Calculated properties

At the r²SCAN+D3(BJ) level, ReMo2SSe5 (Cm, No. 8) shows a length of lattice vector a of 5.676 Å, a lattice constant b of 9.798 Å, a c lattice constant of 6.680 Å, a calculated density of 7.489 g/cm3, a mean nearest-neighbor separation of 2.456 Å and a lattice angle β of the conventional cell of 106.0 degrees.
At the vdW-DF2 level, CoRh2 (C2/m, No. 12) (+1.5% uniaxial strain along [010]) shows a magnetization M of 0.7 Bohr magnetons per atom.
At the r2SCAN level, In2Cu2S3Te (C2, No. 5) shows a mean atomic volume of 23 Å3/atom.
At the SevenNet-l3i5 (machine-learned potential) level, Ag2Mg3P2Se (P4/mmm, No. 123) shows a mean atomic volume of 19 Å3/atom.
According to BEEF-vdW, TaCo3 (P63/mmc) has an optical reflectance for 589 nm light of 62.78 %, a n at 589 nm of 4.825, an extinction coefficient at 589 nm of 4.234, a n at 193 nm of 1.007 and an extinction coefficient at 193 nm of 2.481.
According to r2SCAN, TaAg2LiSe4 (I-4, No. 82) (-3% uniaxial strain along [100]) has a mean atomic volume of 26 Å3/atom.
At the MACE-MPA-0 (machine-learned potential) level, GaInLiNaS4 (C2, No. 5) shows a mean atomic volume of 24 Å3/atom.
When unstrained Pt3Ti (Pm-3m) is measured, the volume is 14.80 Å³/atom (diffraction). At the PBEsol+D3(BJ) level, Cu3Au-type Pt3Ti (-2% uniaxial strain along [110]) shows a mean atomic volume of 14 Å3/atom.
At the HSE06 level, BaSeF6 (C2, No. 5) (on the lattice of BaSF6) shows an E_onset (α = 10 μm⁻¹) of 6.211 eV, an optical reflectance for 589 nm light of 6.228 %, a n at 589 nm of 1.665, an extinction coefficient at 589 nm of 0.000, a n at 193 nm of 2.617 and an extinction coefficient at 193 nm of 0.794.
Measurements on Ga (Cmcm) find a volume of 18.63 Å³/atom (220 K, diffraction). According to r2SCAN, fcc Ga has a mean atomic volume of 18 Å3/atom.
According to HSE06+D3(BJ), YOF (R-3m, No. 166) (on the lattice of BiOF) has a calculated E_gap of 6.1 eV.
At the HISS level, Mn2Te (Cmcm, No. 63) (remark: not the ground state) shows a largest atomic spin magnetic moment of 3.961 μ_B.
According to r2SCAN, Mn2Au5 (C2/m) (spins alternating (010) planes) has a DOS within ~0.4 eV of EF of 0.342 states/eV per atom, a largest atomic spin magnetic moment of 4.270 μ_B and a total energy relative to the ferromagnetically initialized calculation of 74.66 meV per Mn atom.
At the GFN1-xTB (tight binding) level, SnSi4Ge4C (Cm, No. 8) (+2.25% biaxial strain in the (100) plane, other dimensions held) shows a total energy per atom referenced to zero strain of 11.76 meV/atom and a mean in-plane stress (negative in compression) of 3.842 GPa.
According to PBEsol, Fe3Ta2Hf (P4/mmm, No. 123) has a transverse elastic wave velocity in the polycrystal of 2.336 km/s and a θD from the mean sound velocity of 322.6 K.
According to HSE06, Zn3MgHg2S6 (Pm, No. 6) has a calculated E_gap of 1.9 eV.
At the DD-r²SCANH level, TaSc2PO8 (Cmmm, No. 65) (at 6 GPa) shows a calculated minimum vertical band gap of 3.628 eV.
According to vdW-DF2, MnCuO2 (P-1, No. 2) (-1% uniaxial strain along [100]) has a conduction-band effective mass of 1.17 m₀.
At the r2SCAN level, HfSc3N4 (Cmmm, No. 65) shows a length of lattice vector a of 6.376 Å, a lattice constant b of 9.010 Å, a c lattice constant of 3.185 Å, a calculated density of 6.705 g/cm3, a mean nearest-neighbor separation of 2.239 Å and a shortest N nearest-neighbour distance of 2.223 Å.
Experiment gives CO2 (alpha-CO2 (cubic), Pa-3) a highest zone-centre phonon of 2344 cm⁻¹ (film, 65 K, infrared transmission spectroscopy). According to LDA, CO2 (Pa-3) (at 2 GPa) (remark: without LO-TO splitting) has a highest-frequency Γ mode without LO–TO splitting of 2425 cm-1.
At the MACE-MPA-0 (machine-learned potential) level, PbO2 (Pnma, No. 62) (-0.75% biaxial strain in the (010) plane) shows a total energy per atom referenced to zero strain of 0.777 meV/atom and a mean in-plane stress (negative in compression) of -1.206 GPa.
According to r²SCAN+D3(BJ)-ATM+SOC, C12H24N2S2 (P-1, No. 2) has a mean atomic volume of 9 Å3/atom.
According to PBEsol, Ga2In3AsSb4 (Imm2, No. 44) has a mean atomic volume of 31 Å3/atom.
According to HSE06@PBE, SnNa2Cl6 (Fm-3m, No. 225) has a calculated minimum vertical band gap of 3.675 eV.
Experiment gives unstrained Co3CeB2 (P6/mmm) a band gap of 0 eV (a metal, no gap). At the GAM level, Co3CeB2 (P6/mmm, No. 191) (+2% biaxial strain in the (0001) plane) shows a calculated E_gap of 0.0 eV.
According to r2SCAN, RhCo3Ag2 (Amm2) has a mean atomic volume of 14 Å3/atom.
At the PBEsol level, rhombohedral perovskite AlBiO3 (remark: doubtful) shows a conduction-band effective mass of 0.40 m₀.
At the PET-OMat-S (machine-learned potential) level, SnRh7 (Fm-3m, No. 225) shows a VRH shear modulus G of 113.2 GPa, a Young's modulus (Voigt–Reuss–Hill average) of 290.1 GPa, an elastic stiffness constant C11 of 325.0 GPa, an elastic stiffness constant C12 of 169.7 GPa, an elastic stiffness constant C44 of 145.7 GPa and a Voigt-Reuss-Hill Poisson ratio ν_VRH of 0.282.
At the r2SCAN level, GaCuY (C2/m, No. 12) (on the lattice of YAgGa) shows a mean nearest-neighbor separation of 2.747 Å and an average Cu-site bond length (10 nearest neighbors) of 2.987 Å.
According to PBEsol, Mg6FeGe2 (P-62m, No. 189) has a magnetization M of 0.2 Bohr magnetons per atom.
According to SG4, Al12Ru3Fe (Amm2, No. 38) (-0.75% biaxial strain in the (001) plane) has a total energy per atom referenced to zero strain of 1.421 meV/atom and a mean in-plane stress (negative in compression) of -1.789 GPa.
At the HSE06+BSE level, YLuGe2O7 (C2) shows a BSE refractive index at 589 nm of 1.917.